Calculated properties

| compound | space group | case | experiment | theory | remark | result |
|---|---|---|---|---|---|---|
| rhombohedral V4TaN5 | No. 166 | P = 8 GPa | - | GGA-PBE | - | density of states within about 0.2 eV of the Fermi level 0.721 states/eV per atom |
| tetragonal ordered Ga0.25Sc0.5In0.25N | No. 139 | - | - | GGA-PBEsol | without LO-TO splitting | highest zone-center phonon 521 cm⁻¹ |
| BaSrTi2O6 | P4/mmm | +2.25% shear strain between [110] and [001] | - | GGA-PBE | - | mean distance to the nearest neighbour 2.150 Å; shortest distance from O to its first shell of neighbours 1.990 Å; longest distance from O to its first shell of neighbours 1.993 Å |
| rhombohedral Ta2WV2C5 | No. 166 | - | - | WC | - | density of states within about 0.2 eV of the Fermi level 0.502 states/eV per atom |
| monoclinic ordered IrNiGe0.5Si1.5 | No. 6 | - | - | GGA-PBE | - | density of states within about 0.2 eV of the Fermi level 0.267 states/eV per atom |
| Ho2MnO4 | Cmce | - | - | PBE+U | - | volume 13.7 Å³ per atom |
| monoclinic Al2GaLuO6 | No. 8 | - | - | HSE06+D3(BJ) | - | calculated smallest direct gap 4.981 eV |
| 2H-SnS2 | P-3m1 | +0.8% biaxial strain in the (0001) plane | - | PBE+D3(BJ) | - | electron effective mass 0.39 electron masses |
| PbSb2O6-type SrSb2O6 | P-31m | -3% uniaxial strain along [0001] | unstrained SrSb2O6 (P-31m): volume 14.35 Å³/atom (294 K, diffraction) | GGA-PBEsol | - | volume 14.3 Å³ per atom |
| tetragonal ordered InP0.5Sb0.5 | No. 115 | - | - | DFT-LDA | - | shear modulus (Hill average) 26.54 GPa; Young's modulus (Hill average) 68.82 GPa; elastic constant C11 97.84 GPa; elastic constant C12 27.21 GPa; elastic constant C13 44.09 GPa; elastic constant C33 81.06 GPa |
| triclinic ordered ZnTe0.5S0.25Se0.25 | No. 1 | - | - | PBE+D4 | doubtful: it includes the strain energy of another functional's geometry | energy relative to the Amm2 order -2.378 meV/atom |
| anti-CdI2-type dititanium monoxide | No. 164 | - | - | GGA-PBE | - | density of states within about 0.2 eV of the Fermi level 0.366 states/eV per atom; mean Fermi velocity 3.659 10⁵ m/s |
| hexagonal dicobalt silicide (Co2Si) | No. 194 | P = 16 GPa | - | WC | - | density of states within about 0.2 eV of the Fermi level 0.787 states/eV per atom |
| ordered Hf0.5Zr0.5NBr | - | 2D form | - | GLLB-SC | - | calculated band gap 3.34 eV |
| monoclinic ordered Hf0.25Ti0.75O2 | No. 6 | +2% (001) biaxial strain | - | GGA-PBE | - | hole mass (harmonic mean over directions) 2.258 m_e |
| trigonal SnCd2S3 | No. 164 | - | - | GGA-PBEsol | - | formation energy -0.53 eV per atom |
| wurtzite copper monochloride | - | -3% axial strain in the [11-20] direction | unstrained CuCl (P63mc): volume 21.25 Å³/atom (diffraction) | SevenNet-l3i5+D3(BJ) (machine-learned potential) | - | volume 18.7 Å³ per atom |
| sidorenkite (MnNa3CPO7) | - | +1.6% axial strain in the [010] direction | MnNa3CPO7 (P21/m): a = 8.986, b = 6.736, c = 5.16 Å (300 K, powder X-ray diffraction, on the paper's own axes); unstrained MnNa3CPO7 (sidorenkite, P21/m): density 2.98 g/cm³ (single crystal, calculated from X-ray cell) | GGA-PBEsol | - | lattice constant a 5.133 Å; lattice constant b 6.845 Å; lattice constant c 8.939 Å; density 2.949 g/cm³; mean distance to the nearest neighbour 1.696 Å; shortest distance from Mn to its first shell of neighbours 2.063 Å |
| monoclinic ordered Hf0.5Ti0.5O2 | No. 13 | +0.8% (001) biaxial strain | - | GGA-PBE | - | energy relative to the unstrained cell 1.441 meV/atom; mean in-plane stress, positive in tension 2.516 GPa |
| epsilon-FeSi-type nickel monosilicide | - | -0.8% (001) biaxial strain | unstrained NiSi (Pnma): volume 12.10 Å³/atom (diffraction) | DFT-LDA | - | volume 10.8 Å³ per atom |
| CoPd2Si6 | I4/mmm | - | - | GGA-PBE | - | formation energy -0.29 eV per atom |
| La2PbTiO6 | R-3 | - | - | r2SCAN+rVV10 | - | formation energy -3.09 eV per atom |
| orthorhombic CoNd3B5P2 | No. 63 | - | - | GGA-PBE | - | lattice constant a 3.685 Å; lattice constant b 16.89 Å; lattice constant c 9.900 Å |
| cubic TiSr2GeO6 | No. 225 | - | - | revPBE | doubtful | hole mass (harmonic mean over directions) 1.129 m_e |